Computed values

Ta$_{10}$Ge$_3$Si$_3$ [Fmm2] (+2% axial strain in the [001] direction) was studied in DFT-PBE, where its largest Ta–ligand distance in the first coordination shell equals 3.511 Å and its average strain perpendicular to the loading direction equals -0.511 %. L10 VIr (+1.5% (001) biaxial strain) was studied in DFT-PBE (remark: doubtful), where its energy difference ΔE with respect to the unstrained lattice equals 7.107 meV per atom. Within DFT (r2SCAN), intermetallic Al$_3$In [I4/mmm] is found to have a lowest ω$_{opt}$(Γ) (< 0 if imaginary) of 132.8 cm^-1. BiGaO$_2$Te [I4mm] (in the BiInO$_2$Te lattice) was studied in AM05, where its computed band-gap energy equals 0.00 eV. molybdenum rhenium telluride (MoReTe$_4$) [P$\bar{6}$m2] was studied in DFT (r2SCAN), where its total magnetic moment per atom equals 0.16 Bohr magnetons per atom. InGaAsSb [Pmm2] (+1.2% (100) biaxial strain) was studied in PET-MAD-S 1.6 (machine-learned potential), where its volume per atom equals 29.1 Å³ per atom. YInOSe [R3m] was studied in MACE-MPA-0 (machine-learned potential), where its bulk elastic modulus equals 51 GPa. Within MACE-MPA-0 (machine-learned potential), indium gallium antimonide (In$_3$GaSb$_4$) [Pmm2] is found to have a Debye temperature from elastic constants of 193.1 K. MgMn5S3Se3 [P3m1] (-1.5% biaxial strain in the (10-10) plane) was studied in MACE-MPA-0 (machine-learned potential), where its energy difference ΔE with respect to the unstrained lattice equals 1.888 meV per atom and its avg. in-plane stress (+ = tension) equals -0.815 GPa. B11 TiAg [P4/nmm] (-0.75% biaxial strain in the (001) plane) was studied in PW91 (remark: doubtful), where its average v$_F$ equals 2.564 10⁵ m/s. Within DFT-PBEsol, lutetium ruthenium boride (LuRu$_3$B$_2$) [P6/mmm] (+1.5% (0001) biaxial strain) is found to have a volume per atom of 12.9 Å³ per atom. Experimentally, unstrained LuRu3B2 (P6/mmm) has a volume of 12.88 Å³/atom (diffraction). copper niobium oxide (CuNbO$_3$) [R$\bar{3}$c] was studied in DFT-PBE (remark: doubtful), where its m$_h$* (harmonic average over directions) equals 2.344 mₑ. MnFe3B4 [Pm] was studied in PET-OMat-S (machine-learned potential), where its lowest ω$_{opt}$(Γ) (< 0 if imaginary) equals 206.9 cm^-1. Within PW91, fluorite-type nickel disilicide (-1% (001) biaxial strain) is found to have a density of states within about 0.2 eV of the Fermi energy of 0.292 states/eV per atom and an average v$_F$ of 6.638 10⁵ m/s. platinum cobalt boride (PtCoB$_2$) [Pmn2$_1$] was studied in DFT-PBEsol, where its density of states within about 0.2 eV of the Fermi energy equals 0.406 states/eV per atom. Within vdW-DF-C09, MoSSe [P$\bar{6}$m2] (+1% (0001) biaxial strain) is found to have a volume per atom of 19.1 Å³ per atom. Within Tersoff (force field), 2H-SiGe ((10$\bar{1}$0) biaxial strain, ε$_∥$ = +2.4%, ε$_⊥$ = 0) is found to have a lowest ω$_{opt}$(Γ) (< 0 if imaginary) of 126.3 cm^-1. Within DFT-PBEsol, yttrium orthoscandate [I4/mcm] is found to have a ΔE$_f$ of -3.47 eV/atom. Within PBE0@PBE, indium gallium aluminum nitride (In$_2$GaAl$_3$N$_6$) [Cm] (+0.8% axial strain in the [010] direction) is found to have a computed minimum direct energy gap of 3.228 eV. tungsten molybdenum sulfide (W$_3$MoS$_8$) [Imm2] (+2% (010) biaxial strain) was studied in PBE+D3(BJ), where its volume per atom equals 18.0 Å³ per atom. Within DFT-PBE, vanadium ruthenium germanide (V$_4$Ru$_{11}$Ge$_5$) [R$\bar{3}$m] is found to have a volume per atom of 13.8 Å³ per atom. Within MACE-MPA-0 (machine-learned potential), rutile germanium oxide [P4$_2$/mnm] (+0.8% (001) biaxial strain) (remark: without LO-TO splitting) is found to have an ω$_{max}$(Γ) of 763 cm^-1. When unstrained GeO2 (rutile-type, P42/mnm) is measured, the highest zone-centre phonon is 873 cm⁻¹ (300 K, micro-Raman spectroscopy). tungsten tantalum oxide (WTa$_3$O$_8$) [Pmmm] (in the WV$_3$O$_8$ lattice) was studied in PW91, where its density of states within about 0.4 eV of the Fermi energy equals 0.470 states/eV per atom. Within DFT-PBE, GaAl2N3 [Cm] (Cm order with 44% unlike pairs) is found to have an energy per atom referenced to the Cm-ordered phase with 39% unlike pairs of 0.821 meV per atom.